Calculated properties

| Formula | Space group | Case | Theory | Remark | Result | measured |
|---|---|---|---|---|---|---|
| hexagonal Mg1 N6 Ta5 | P6$_{3}$/mmc | (10$\bar{1}$2) slab | DFT (r2SCAN) | perhaps lowered by a distortion | surface energy 2.6 J/m² | - |
| trigonal B3 Ga1 Hf3 Tl2 | P321 | - | DFT-PBEsol | - | volume 16 Å³ per atom | - |
| rhombohedral Er1 S3 Tl1 Zn1 | R3m | - | r2SCAN+rVV10 | - | density 6.34 g/cm³; energy above competing phases 38 meV/atom | - |
| triclinic Hg10 Mg1 S8 Se4 Tc1 | P1 | - | r2SCAN+rVV10 | - | shear modulus 12 GPa; Young's modulus 34 GPa | - |
| orthorhombic ordered Ge$_{0.5}$Si$_{0.5}$B$_{3}$ | Imma | - | DFT (r2SCAN) | - | net moment 0.0 μB per atom | - |
| monoclinic Nb6 O16 Sn1 | C2/c | - | DFT (r2SCAN) | - | bulk modulus 117 GPa | - |
| cubic Ba6 Hf1 O8 | Fm$\bar{3}$m | - | DFT (r2SCAN) | - | volume 21 Å³ per atom | - |
| trigonal Bi1 C4 In1 Ta4 Zr2 | P3m1 | - | DFT (r2SCAN) | - | density 11.18 g/cm³; cohesive energy 7.17 eV/atom; states at Fermi level 0.29 per eV per atom | - |
| monoclinic ordered GeTe$_{0.75}$S$_{0.25}$ | P2/c | - | r2SCAN+rVV10 | - | volume 26 Å³ per atom | - |
| tetragonal Al1 Bi4 Mn4 | I4/m | element: Mn | DFT (r2SCAN) | - | mean binding energy of Mn in the voids -0.30 eV; swelling on filling with Mn 29.5 %; Mn atoms taken up per formula unit 4; energy above rivals once filled with Mn 173 meV per atom | - |
| GeSi8C9 | P63cm | - | DD-r2SCANH with spin-orbit coupling | - | theoretical band gap 3.3 eV | - |
| tetragonal Ba3 Lu2 O6 | I4/mmm | (102) slab | DFT (r2SCAN) | - | surface energy 0.8 J/m² | - |
| monoclinic Ga9 Mn2 | P2$_{1}$/c | (110) slab | DFT (r2SCAN) | - | surface energy 0.8 J/m² | - |
| orthorhombic N4 Ti1 Zr2 | Pnma | - | DFT (r2SCAN) | - | volume 12 Å³ per atom | - |
| MgAl2TeSeS2 | R3m | - | r2SCAN+rVV10 | - | energy of formation -1.1 eV per atom | - |
| SrZnSi | P63/mmc | (10-10) surface | DFT (r2SCAN) | - | work function 3.3 eV | - |
| triclinic Al2 Cl8 Hg3 I16 Sn6 | P$\bar{1}$ | - | HSE06+D3 | - | theoretical band gap 2.5 eV | - |
| orthorhombic Al1 F3 O3 Rb1 Ta1 | Ima2 | - | DFT (r2SCAN) | - | volume 14 Å³ per atom | - |
| orthorhombic Cu1 P3 Si2 | Cmc2$_{1}$ | - | HSE06+D3 | - | volume 17 Å³ per atom | - |
| rhombohedral Na1 S2 Y1 | R$\bar{3}$m | - | hybrid DFT (HSE06) | - | theoretical least direct gap 4.15 eV; theoretical band gap with spin-orbit coupling 3.19 eV | Na1 S2 Y1 (R-3m): band gap 4.01 eV (doped, band edge in photoluminescence excitation) |
| orthorhombic Ge1 Na2 Se3 | Cmc2$_{1}$ | (310) slab | r2SCAN+rVV10 | - | surface energy 0.4 J/m² | - |
| tetragonal Cu1 Li2 S4 V1 | I$\bar{4}$2m | - | DFT (r2SCAN) | - | net moment 0.0 μB per atom | - |
| monoclinic Ba1 Ca1 Ga2 O7 Zn2 | Pc | - | DFT (r2SCAN) | - | density 5.22 g/cm³; energy above competing phases 21 meV/atom; cohesive energy 4.80 eV/atom | - |
| hexagonal Ru7 W1 | P$\bar{6}$m2 | (0001) slab | DFT (r2SCAN) | on the WRu3 side of (0001), O next to W, H to Ru | energy of H2O's fragments side by side in r2SCAN -1.49 eV | - |